Crystal & Symmetry & Case & Functional & Remark & Result & measured \\
\hline
Nb6Sn5 & Immm & (015) surface & DFT-r2SCAN & perhaps lowered by a distortion & surface energy γ 1.61 J/m^2 & - \\
Mg3In & P63/mmc & (20-21) surface & DFT (LDA) & - & vacuum work function 3.92 eV & - \\
tetragonal Ti$_{4}$VN$_{4}$ & I4/m & - & DFT-r2SCAN & - & magnetic moment 0.15 μ_B/atom & - \\
orthorhombic BaV$_{2}$O$_{6}$ & C222 & - & DFT-r2SCAN & - & calculated minimum direct band gap 3.19 eV & - \\
cubic K$_{3}$AlF$_{6}$ & - & - & r²SCAN+rVV10 & - & modulus of rigidity (G) 17 GPa; Young's modulus E 45 GPa & - \\
orthorhombic Na$_{2}$UO$_{4}$ & Pccn & - & r²SCANh & - & mean atomic volume 14.7 A^3/atom & volume 14.49 Å³/atom (diffraction) \\
orthorhombic LaMn$_{4}$Si$_{2}$ & Cmmm & - & DFT-r2SCAN & - & B$_{0}$ 81 GPa & - \\
rhombohedral Na$_{2}$CoGaO$_{4}$ & R-3m & - & DFT-HSE06 & - & calculated minimum direct band gap 4.41 eV; crystallographic density D$_{x}$ 5.09 g/cc; energy above the convex hull of competing phases 34 meV atom⁻¹ & - \\
NaNb6Se8 & I-42m & - & DFT-r2SCAN & - & calculated electronic band gap 0.00 eV & - \\
GdTiO3 & Pnma & - & DFT-r2SCAN & - & modulus of rigidity (G) 81 GPa; Young's modulus E 213 GPa & - \\
monoclinic AlI$_{3}$ & C2/m & - & DFT-r2SCAN & - & mean atomic volume 46.2 A^3/atom & AlI3 (P21/c): volume 41.17 Å³/atom (diffraction) \\
monoclinic Cu(IO$_{3}$)$_{2}$ & P2$_{1}$/m & - & r²SCAN+U+rVV10 & - & heat of formation -0.50 eV atom⁻¹ & Cu(IO3)2 (phase not stated): formation enthalpy -389.5 kJ/mol (298 K) \\